compound, symmetry, case, functional, remark, result, experiment
orthorhombic Pb8SSe7, Amm2, [100] axis strained uniaxially by +2%, rev-vdW-DF2, doubtful, energy relative to the unstrained cell 4.165 meV/atom, -
fluorite-type magnesium fluoride, Fm-3m, -, r²SCAN+D3(BJ), -, theoretical smallest direct gap 7.963 eV, MgF2 (P42/mnm): band gap 12.4 eV (reflectance)
tetragonal Ba2FeHgS4, P4/mmm, biaxially strained by +1% in the (110) plane, SevenNet-l3i5 (machine-learned potential), -, "energy relative to the unstrained cell 1.394 meV/atom; mean in-plane stress, positive in tension 0.738 GPa", -
CrPSe4, -, "two-dimensional (2D) nanosheet, under an in-plane biaxial strain of +6%", MS2, -, largest spin moment on one atom 2.710 μB, -
cubic GaSiV6, Pm-3, biaxially strained by -4.5% in the (001) plane, PET-MAD-S 1.6 (machine-learned potential), -, volume 12.5 Å³ per atom, -
tetragonal O2RuSSr, P4/mmm, -, MACE-MPA-0 (machine-learned potential), -, bulk modulus 94 GPa, -
monoclinic Al2Ga2InN5, Cm, [001] axis strained uniaxially by +2.4%, PET-OMat-S (machine-learned potential), -, volume 12.1 Å³ per atom, -
Ag, Im-3m, -, WC, doubtful, density of states within about 0.2 eV of the Fermi level 0.291 states/eV per atom, -
tetragonal calcium hydride, P42/mnm, -, rSCAN, -, theoretical band gap 3.29 eV, -
rhombohedral cadmium metagermanate, R-3c, biaxially strained by -1% in the (0001) plane, r2SCAN, -, volume 10.3 Å³ per atom, unstrained CdGeO3 (C2/c): volume 13.41 Å³/atom (diffraction)
hexagonal Hf6Mo4NiZr3, P63/mmc, -, PBE, -, lattice constant a 8.734 Å; lattice constant c 8.416 Å, -
2H-aluminum phosphide, -, -, r2SCAN, -, volume 20.5 Å³ per atom, -
monoclinic Al3GaP4, Cm, -, PBEsol, -, lattice constant a 14.32 Å; lattice constant b 3.857 Å; lattice constant c 6.672 Å; density 2.796 g/cm³; mean distance to the nearest neighbour 2.362 Å; β of the conventional cell 117.8 °, -
hexagonal copper indium oxide, P63/mmc, -, LDA, -, lattice constant a 3.263 Å; lattice constant c 11.40 Å; density 6.644 g/cm³; mean distance to the nearest neighbour 1.890 Å, -
monoclinic NbSn2Te6, C2/m, -, SCAN, "doubtful: the average over energy may be far from the value at the Fermi level itself, and can even change the other way", density of states within about 0.2 eV of the Fermi level 0.414 states/eV per atom, -
zinc-blende GaSb, F-43m, +2% uniaxial strain along [110], LDA, -, "energy relative to the unstrained cell 2.579 meV/atom; uniaxial stress, positive in tension 1.444 GPa", -
monoclinic O8Si3Sn, C2/m, [010] axis strained uniaxially by -2%, LDA, doubtful: it includes the strain energy of another functional's geometry, energy relative to the unstrained cell 2.030 meV/atom, -
Mg3PAs, Pmm2, -, PET-OMat-S (machine-learned potential), -, bulk modulus 48 GPa, -
cubic Co3Fe, Pm-3m, -, PBEsol, -, elastic constant C12 192.8 GPa; elastic constant C44 148.6 GPa; largest spin moment on one atom 2.519 μB; Poisson's ratio (Hill average) 0.312; longitudinal speed of sound in a polycrystal 6.260 km/s; transverse speed of sound in a polycrystal 3.269 km/s, -
tetragonal AlAu2GaS4, I-4, -, PBE, -, lattice constant a 5.667 Å; lattice constant c 10.72 Å; density 5.971 g/cm³; mean distance to the nearest neighbour 2.351 Å, -
Ge3Sn, P-3m1, +1.6% biaxial strain in the (0001) plane, SevenNet-l3i5 (machine-learned potential), without LO-TO splitting, top optical phonon 217 cm⁻¹, -
trigonal C6Si5Ti, P3m1, [11-20] axis strained uniaxially by +0.5%, PBEsol, -, volume 10.8 Å³ per atom, -
wurtzite GeSi, -, -, PBE, -, lowest optical phonon at the zone centre (negative if imaginary) 70.65 cm⁻¹, -
tetragonal lithium gallium selenide, I-42d, -, r2SCAN, doubtful: it includes the strain energy of another functional's geometry, energy of formation -1.06 eV per atom, -
gallium arsenide, -, -, MS2, -, volume 23.0 Å³ per atom, volume 22.59 Å³/atom (diffraction)
zincblende boron phosphide, F-43m, biaxially strained by -1.5% in the (001) plane, GW (G0W0@PBE), -, theoretical smallest direct gap 4.259 eV, "BP (F-43m): smallest direct gap 4.25 eV (film, photo- and electroreflectance)"
PbFCl-type ClFSr, -, biaxially strained by -2.4% in the (001) plane, PBEsol, -, strain normal to the (001) plane 2.686 %, -
tetragonal LiO2Sb, P4mm, [110] axis strained uniaxially by -1.6%, LDA, -, volume 14.0 Å³ per atom, -
Co3NiSi8, C2/m, +0.5% biaxial strain in the (001) plane, PBEsol, -, "density of states within about 0.4 eV of the Fermi level 0.267 states/eV per atom; energy relative to the unstrained cell 0.486 meV/atom; mean in-plane stress, positive in tension 1.358 GPa", -
L12 FePt3, Pm-3m, -, PBEsol, -, net moment 1.07 μB per atom, "FePt3 (disordered, Fm-3m): saturation moment per atom 1 μB (disordered by plastic deformation, 24.9 at.% Fe)"
In3V3N8, P-6, -1.6% biaxial strain in the (0001) plane, PBE, -, lattice constant a 8.525 Å; lattice constant c 3.321 Å; density 4.840 g/cm³; mean distance to the nearest neighbour 1.853 Å; shortest distance from V to its first shell of neighbours 1.727 Å; longest distance from V to its first shell of neighbours 1.872 Å, -
NiCu, Cmmm, -, LAK, doubtful: it includes the strain energy of another functional's geometry, energy of formation 0.14 eV per atom, -